[r2SCAN+rVV10] Fe4TiCaP4 (Amm2): volume = 13.9 Å³/atom
[r²SCAN] MgFeB4 (Pbam): volume = 8.4 Å³/atom
[r2SCAN+rVV10] Zn2Ag3Cl10 (R-3): volume = 28.8 Å³/atom
[r²SCAN] Cr3CsO8 (P-3m1): volume = 17.0 Å³/atom [lab value: Cr3CsO8 (Pnma): volume = 15.12 Å³/atom (diffraction)]